Calculated properties

Task: estimate the PBEsol result for HfO₂ in P3₁21 (remark: doubtful).
Answer: directionally averaged hole effective mass (harmonic mean) 1.989 m_e

Task: estimate the PBEsol result for ZrHfO₄ in P4̄m2 (+1% equibiaxial strain in (001)).
Answer: a-axis length 3.605 Å, cell length c 5.134 Å, ρ_calc 8.306 g/cm3, average nearest-neighbor distance 2.076 Å, minimum first-shell distance around Zr 2.082 Å and longest center-to-vertex distance in the Zr coordination polyhedron 2.082 Å

Task: estimate the PET-MAD-S 1.6 (machine-learned potential) result for AlIn₂ScN₄ in P3m1.
Answer: incompressibility 152 GPa

Task: estimate the PBEsol result for CrScH₂ in Pmmm.
Answer: volume 10.0 Å3/atom

Task: estimate the r2SCAN result for a sheet of SnSeTe.
Answer: IP 5.61 eV

Task: estimate the PW91 result for GaAlCu₂O₄ in P3̄m1 (-3% equibiaxial strain in (0001)).
Answer: theoretical E_g^dir 2.064 eV

Task: estimate the GW (G₀W₀@PBE) result for zincite (ZnO).
Answer: theoretical E_g^dir 1.616 eV
Experimentally, it has a band gap of 3.37 eV (wurtzite).

Q: What does PBE+D3(BJ) give for PbGeP₂ in P3m1?
A: The volume is 26.9 Å3/atom.

Q: What does PBE give for GaK₃Se₃ in P2₁/c?
A: The volume is 32.7 Å3/atom.

Task: estimate the PET-OMat-S+D3(BJ) (machine-learned potential) result for BiSrO₂I in Cmcm.
Answer: VRH shear modulus G 25.19 GPa, Young's modulus E in the Hill approximation 62.55 GPa, VRH Poisson's ratio 0.241, longitudinal sound speed in the polycrystalline material 3.334 km/s, polycrystalline transverse sound velocity 1.946 km/s and Θ_D (elastic) 226.8 K

Task: estimate the PBE result for GeO₂ in I4₁/amd.
Answer: formation energy per atom -1.53 eV atom⁻¹
Experimentally, GeO2 (quartz type, P3121) has a formation enthalpy of -131.7 kcal/mol.

Q: What does WC give for ZnBa₂S₃ in Pnma (-1.5% equibiaxial strain in (001))?
A: The theoretical E_g^dir is 1.909 eV.
Experimentally, unstrained ZnBa2S3 (Pnma) has a band gap of 3.18 eV (powder, optical absorption spectrum).

Task: estimate the PBE result for a sheet of HgPSeS2.
Answer: IP 5.92 eV

Task: estimate the GLLB-SC result for MoWS₄ in Cm (remark: doubtful).
Answer: CBM effective mass 0.60 m_e

Q: What does optB86b-vdW give for Os₂ReYSi₂ in Cmmm (at p = 3 GPa)?
A: The D(E) averaged from about 0.2 eV below to about 0.2 eV above E_F is 0.699 states/eV per atom.

Q: What does MACE-MPA-0 (machine-learned potential) give for ZrBaO₃ in I4/mcm?
A: The volume is 15.4 Å3/atom.
Measurements on ZrBaO3 (Pm-3m) find a volume of 14.73 Å³/atom (diffraction).